1. ordered Sb0.5P1.5In (P-6m2): PET-OMAD-S (machine-learned potential) min. optical phonon freq. at Γ (imag. as negative) 58.45 cm⁻¹
2. ordered WS1.5Se0.5 (Cm), under 3 GPa pressure: PBE+D3(BJ) unit-cell edge length a 12.03 Å, b-axis lattice constant 3.165 Å, length of lattice vector c 5.477 Å, volumetric mass density 8.743 g/cm3, mean NN distance 2.418 Å, minimum first-shell coordination distance d_min of W 2.395 Å
3. LaSc (P4/mmm), ε_biax = +1% in the (001) plane: PET-OMat-S (machine-learned potential) min. optical phonon freq. at Γ (imag. as negative) 150.3 cm⁻¹
4. ordered Zr0.5Ti0.5N (P2/m), uniaxial strain ∥ [001]: -1.2%: DFT-PBEsol unit-cell edge length a 5.386 Å, b-axis lattice constant 3.118 Å, length of lattice vector c 10.18 Å, volumetric mass density 6.589 g/cm3, mean NN distance 2.165 Å, minimum first-shell coordination distance d_min of Ti 2.114 Å
5. VMoN2 (P4/mmm): DFT-PBEsol electronic DOS in a window of about ±0.2 eV centered on the Fermi energy 0.852 states/eV per atom, average Fermi velocity 3.731 10⁵ m/s, spin polarisation of the electronic states near the Fermi level 16.09 %, largest atomic spin magnetic moment 0.496 Bohr magnetons
6. Sr2HfTiO6 (I4/m): DFT-r2SCAN (remark: doubtful) me* 0.84 m_0
7. RuPtO4 (Cmmm), uniaxial strain ∥ [010]: +1%: SevenNet-l3i5 (machine-learned potential) E(ε) − E(0) 1.155 meV per atom, uniaxial normal stress (compression negative) 3.286 GPa
8. Sr2Cu3O4Cl2 (I4/mmm): DFT (LDA) volume 16 Å³/atom; vs measured: volume 17.07 Å³/atom (diffraction)
9. Hf2WMoN4 (C2/m), under 4.5 GPa pressure: DFT-PBEsol electronic DOS in a window of about ±0.2 eV centered on the Fermi energy 0.237 states/eV per atom
10. ordered Si0.5Ge0.5 (Pm), uniaxial strain ∥ [001]: -3%: MACE-MPA-0 (machine-learned potential) volume 21 Å³/atom
11. In2Ga5As7 (Cm), Cm atomic arrangement with 33% mixed pairs: PBEsol+D3(BJ) (remark: doubtful: it includes the strain energy of another functional's geometry) energy relative to the Cm ordering with 48% unlike pairs 2.039 meV per atom
12. RuCo3GeSi3 (R3), ε_biax = +1.5% in the (0001) plane: DFT-r2SCAN calculated electronic band gap 0.0 eV
13. L10 PtZn: DFT (LDA) volume 14 Å³/atom; vs measured: volume 14.40 Å³/atom (diffraction)
14. Sn3Ge3P8 (R3): DFT-PBE (remark: without LO-TO splitting) highest optical phonon frequency at Γ 340 cm⁻¹
15. ordered Ga0.5Al0.5P (R3m): MACE-MPA-0 (machine-learned potential) enthalpy of formation -0.5 eV atom⁻¹
16. Pb2TiSnO6 (Pmm2), ε_biax = +1% in the (010) plane: r2SCAN0 calculated minimum direct band gap 4.087 eV